First-principles data

r2SCAN run on InAlO3 (P6_3/mmc, hexagonal), (0001) in-plane biaxial strain of -0.75% finished: volume = 10.8 Å³ per atom
CHGNet 0.3.0 (machine-learned potential) run on NbTa2O6 (P-3m1), -1.2% biaxial strain in the (0001) plane finished: energy relative to the unstrained cell = 2.547 meV/atom, mean in-plane stress, positive in tension = -2.864 GPa
r2SCAN run on InGa5SbAs5 (P3m1), -1% biaxial strain in the (0001) plane (remark: doubtful: the gap is so narrow that the bands may be crossed or inverted) finished: theoretical smallest direct gap = 0.046 eV
EAM (force field) run on Co3Cu4Pt (P3m1) finished: shear modulus (Hill average) = 50.54 GPa, Young's modulus (Hill average) = 136.8 GPa, elastic constant C11 = 228.0 GPa, elastic constant C12 = 141.4 GPa, elastic constant C13 = 99.31 GPa, elastic constant C33 = 262.5 GPa
GFN1-xTB (tight binding) run on SnCSi6 (R3m, rhombohedral) finished: shear modulus (Hill average) = 30.75 GPa, Young's modulus (Hill average) = 83.45 GPa, elastic constant C11 = 141.1 GPa, elastic constant C12 = 66.96 GPa, elastic constant C13 = 75.84 GPa, elastic constant C33 = 158.9 GPa
PBEsol run on CdZnGe2O6 (R3, rhombohedral) finished: volume = 10.6 Å³ per atom
SevenNet-0 (machine-learned potential) run on LaLuCO (R3m, rhombohedral), uniaxial [0001] strain of -1.5% finished: energy relative to the unstrained cell = 1.420 meV/atom, uniaxial stress, positive in tension = -1.779 GPa
PBEsol run on Nb2WCrN4 (Amm2, orthorhombic), (001) in-plane biaxial strain of -2% finished: volume = 9.6 Å³ per atom
r2SCAN+rVV10 run on Pb4SSe3 (Pmm2, orthorhombic) finished: volume = 28.4 Å³ per atom
PBEsol run on TiGe (P63/mmc) finished: energy of formation = -0.45 eV per atom
vdW-DF2 run on fluorite-type CoSi2 (Fm-3m, cubic), (001) in-plane biaxial strain of -1.6% finished: density of states within about 0.2 eV of the Fermi level = 0.388 states/eV per atom, mean Fermi velocity = 6.792 10⁵ m/s, energy relative to the unstrained cell = 3.005 meV/atom, mean in-plane stress, positive in tension = -2.381 GPa
r2SCAN run on Ta5Nb (P2/m, monoclinic), +1.5% (001) biaxial strain, out-of-plane dimension fixed finished: mean distance to the nearest neighbour = 2.856 Å, shortest distance from Nb to its first shell of neighbours = 2.859 Å, longest distance from Nb to its first shell of neighbours = 2.908 Å
PBE run on TiH2 (Fm-3m, cubic), at the lattice parameters of ZrH2 finished: density of states within about 0.2 eV of the Fermi level = 0.761 states/eV per atom, mean Fermi velocity = 1.601 10⁵ m/s, elastic constant C11 = 51.22 GPa, elastic constant C12 = 38.84 GPa, elastic constant C44 = -12.78 GPa, shear modulus (Hill average) = 4.08 GPa
Tersoff (force field) run on SiC (P3m1) finished: volume = 10.4 Å³ per atom [experimental value: SiC (R3m): volume 10.35 Å³/atom (diffraction)]
MS2 run on Ba2ScTaO6 (P4/mmm, tetragonal), (110) in-plane biaxial strain of +1.5% finished: theoretical smallest direct gap = 1.337 eV [experimental value: unstrained Ba2ScTaO6 (Fm-3m): band gap 4.66 eV (powder, diffuse reflectance)]
HSE06@PBE run on MgCdS2 (R3m), +3% biaxial strain in the (10-10) plane finished: theoretical band gap = 2.62 eV